DFT results

Y3Se2S [Immm] was studied in DFT (r2SCAN), where its calculated E_gap equals 0.0 eV.

Within DFT (r2SCAN), Li5MgAlSi [R3m] is found to have a calculated E_gap of 0.0 eV.

PbSe4Sn3 [R3m] was studied in hybrid DFT (HSE06) (remark: without spin-orbit coupling), where its calculated E_gap equals 0.2 eV.

Within hybrid DFT (HSE06), ordered Hg0.75Cd1.25AsBr [P2/m] is found to have a calculated E_gap of 1.6 eV.

Within an optimally tuned hybrid, BN [P-6m2] is found to have a calculated E_gap of 6.8 eV. When it is measured, the optical gap is 6.04 eV (deep-UV cryogenic micro-photoluminescence of the exciton).

Ba3GeO [P63/m] was studied in HSEsol, where its calculated E_gap equals 1.0 eV. Measurements on Ba3GeO (orthorhombic inverse perovskite, Pnma) find a band gap of 0.58 eV (ceramic, 300 K, diffuse reflectance).

Ni2InP [Pmmn] was studied in DFT-PBEsol, where its calculated E_gap equals 0.0 eV.

Ba2O16Te7 [Cm] was studied in hybrid DFT (HSE06), where its calculated E_gap equals 4.1 eV.

Bi2CCa6 [Fm-3m] was studied in r2SCANh, where its calculated E_gap equals 0.9 eV.

LiLa3Y3Al3Se14 [P1] was studied in evGW0, where its calculated E_gap equals 3.8 eV.

Li7Nb8O24 [P1] was studied in DFT (r2SCAN), where its calculated E_gap equals 1.1 eV.

Within r2SCAN0, As2Ge2Si [C2/m] is found to have a calculated E_gap of 2.2 eV.

Mo5S6Se7Si3Te3 [Pm] was studied in r2SCAN+rVV10, where its calculated E_gap equals 1.4 eV.

Within r2SCAN+rVV10, Ag3Se3Y [R-3] is found to have a calculated E_gap of 1.1 eV.

Within r2SCAN+rVV10, As2CdGe [Pna21] is found to have a calculated E_gap of 0.3 eV. In the lab, As2CdGe (I-42d) shows a band gap of 0.53 eV.

BiInSn [R3m] was studied in r2SCAN+rVV10, where its calculated E_gap equals 0.0 eV.

AgIn2NaO4 [P63/mmc] was studied in hybrid DFT (HSE06), where its calculated E_gap equals 2.1 eV.

Within DD-r2SCANH with spin-orbit coupling, Bi2K3O12V3 [C2/c] is found to have a calculated E_gap of 4.9 eV.

O7Sn4 [P21/c] was studied in hybrid DFT (HSE06), where its calculated E_gap equals 1.6 eV.

Within hybrid DFT (HSE06), O6Pa2Sr [P-3m1] is found to have a calculated E_gap of 5.0 eV.

Cd4Hg2Rb2Te7 [P42nm] was studied in hybrid DFT (HSE06), where its calculated E_gap equals 1.7 eV.

Within hybrid DFT (HSE06), AcGaO3 [R-3c] is found to have a calculated E_gap of 4.9 eV.

BiGeLiS4 [P4/nnc] was studied in hybrid DFT (HSE06), where its calculated E_gap equals 2.1 eV.

2H-Te2W was studied in G0W0 with spin-orbit coupling, where its calculated E_gap equals 1.1 eV. As measured, Te2W (1T' monolayer, Pmn21) has a band gap of 0.06 eV (monolayer, film, doped, ARPES).